First-principles data

Calculations on MgInB4 [P6/mmm] with mBEEF yield a mean atomic volume of 10.2 Å³/atom. Calculations on GeSi3 [P-4m2] with MS2 (remark: doubtful: it includes the strain energy of another functional's geometry) yield a formation energy from the elements of 0.02 eV atom⁻¹. With rev-vdW-DF2, we obtain for Nb2GeSTe [P3m1] a theoretical band gap of 0.00 eV. Calculations on C3H6Se [P21/c] with OFR2 (remark: doubtful: it includes the strain energy of another functional's geometry) yield a formation energy from the elements of -0.08 eV atom⁻¹. With r²SCAN, we obtain for alpha-Fe2O3 (at a pressure of 2.5 GPa) (remark: doubtful: the run may have ended in a false, metastable or unconverged electronic or spin state) an electronic density of states near the Fermi level (within about 0.2 eV) of 0.195 states/eV per atom, a degree of spin polarisation around EF of -100 % and a largest local magnetic moment (spin contribution) of 0.976 μB. As measured, Fe2O3 (α, corundum, R-3c) at ambient pressure has an ordered moment of 5 μB (for Fe, approximate, neutron diffraction). With PBEsol, we obtain for Ba3GaO [Pm-3m] an electronic density of states near the Fermi level (within about 0.2 eV) of 0.940 states/eV per atom, a VRH shear modulus G of 17.75 GPa, a Hill Young's modulus EH of 45.90 GPa, an elastic stiffness c11 of 62.33 GPa, an elastic stiffness c12 of 24.37 GPa and an elastic stiffness c44 of 16.97 GPa. Calculations on Ag2TiGaO4 [C2/m] with PBEsol yield an electronic density of states near the Fermi level (within about 0.4 eV) of 0.329 states/eV per atom. Calculations on UPtGe [P-62m] with BLYP+SOC yield an electronic density of states near the Fermi level (within about 0.2 eV) of 1.715 states/eV per atom, a largest local magnetic moment (spin contribution) of 1.829 μB and a largest magnitude of the atomic orbital moment μL of 2.078 μB. Calculations on Rb2GeBr2I2 [I4/mmm] with LDA yield a me* of 0.14 m_e. With RPA@PBEsol, we obtain for Ni3Ag [Pmm2] (remark: doubtful: it includes the strain energy of another functional's geometry) a formation energy from the elements of 0.24 eV atom⁻¹. Calculations on Co3Si2 [P4/mmm] (cell parameters taken from Co3Al2) with PBEsol yield an electronic density of states near the Fermi level (within about 0.2 eV) of 0.949 states/eV per atom, a degree of spin polarisation around EF of -60.13 % and a largest local magnetic moment (spin contribution) of 1.772 μB. With PBEsol, we obtain for KMnBiCl6 [P312] (collinear AFM, moments changing sign from one (0001) plane to the next) a mean atomic volume of 29.8 Å³/atom. With PBEsol, we obtain for PbCu3InS4 [Ama2] an orientationally averaged effective hole mass (harmonic average) of 0.584 m_e and a median optical excitation energy of 3.279 eV. With rigid-ion Morse (force field), we obtain for Sr3MgZr4O12 [P-42m] a mean atomic volume of 13.8 Å³/atom. Calculations on WNi8 [I4/mmm] with mTASK yield an electronic density of states near the Fermi level (within about 0.2 eV) of 1.134 states/eV per atom. Calculations on Mn6FeInO2 [Fm-3m] with PBEsol yield an elastic stiffness c44 of 54.13 GPa, a largest local magnetic moment (spin contribution) of 2.886 μB, a Poisson's ratio from the Hill-averaged bulk and shear moduli of 0.331, a polycrystalline longitudinal sound velocity of 5.136 km/s, a transverse elastic wave velocity in the polycrystal of 2.579 km/s and a Debye temperature from elastic constants of 376.0 K. Calculations on NiAu2CuSn4 [C2/m] with HSE06 yield a mean atomic volume of 20.1 Å³/atom. With PBEsol, we obtain for Li2MoS4 [Fd-3m] a theoretical Eg (direct) of 0.803 eV. Calculations on DyAgCu4 [F-43m] with HISS (remark: doubtful: the run may have ended in a false, metastable or unconverged electronic or spin state) yield a magnetic moment per atom of 0.77 μB per atom. Experiment gives DyAgCu4 (F-43m) a saturation moment per atom of 1.47 μB (AuBe5 type, polycrystal, 4.2 K, extrapolated to infinite field, Faraday magnetization). Calculations on LiMgFeO3 [Imm2] (uniaxially strained by +1.5% along [001]) with PET-OMat-S (machine-learned potential) yield a mean atomic volume of 9.5 Å³/atom. With AM05, we obtain for Ba2CuNi3P8 [P-4m2] (uniaxially strained by -1.2% along [110]) an electronic density of states near the Fermi level (within about 0.4 eV) of 0.320 states/eV per atom. Calculations on CO2 [R-3c] (at 1 GPa) with PBEsol+D4 yield a me* of 0.73 m_e. Calculations on SrCaS2O8 [R-3] (-0.8% uniaxial strain along [0001]) with HSE12 yield a theoretical Eg (direct) of 8.636 eV. Calculations on Ti3Co2Au3 [P-62m] with LDA yield a mean atomic volume of 14.2 Å³/atom. With WC, we obtain for B20 RuSi (+1.5% biaxial strain parallel to (111)) a theoretical band gap of 0.19 eV. Experimentally, unstrained RuSi (P213) has a band gap of 0.31 eV (activated resistivity). With BLYP, we obtain for InMn2Rh3 [P4/mmm] a magnetic moment per atom of 1.38 μB per atom. With r2SCAN+rVV10, we obtain for Sn2H2Cl4 [P21/c] a mean atomic volume of 24.6 Å³/atom. With PBEsol, we obtain for Sr3PbO4 [Pm-3m] a me* of 0.31 m_e. With PBEsol, we obtain for BaCa3Se4 [Imma] a formation energy from the elements of -1.97 eV atom⁻¹. With CAM-B3LYP+SOC, we obtain for C4H6N2Te2Ge [Pmmn] (at a pressure of 2 GPa) a theoretical band gap of 5.70 eV. With SevenNet-0 (machine-learned potential), we obtain for HfTaCoSi2 [I-4m2] (remark: without LO-TO splitting) a highest-frequency Γ mode without LO–TO splitting of 534 cm⁻¹. With WC, we obtain for MnPdN2 [I-42d] (-3.6% strain along [100], no Poisson relaxation) an electronic density of states near the Fermi level (within about 0.2 eV) of 0.708 states/eV per atom.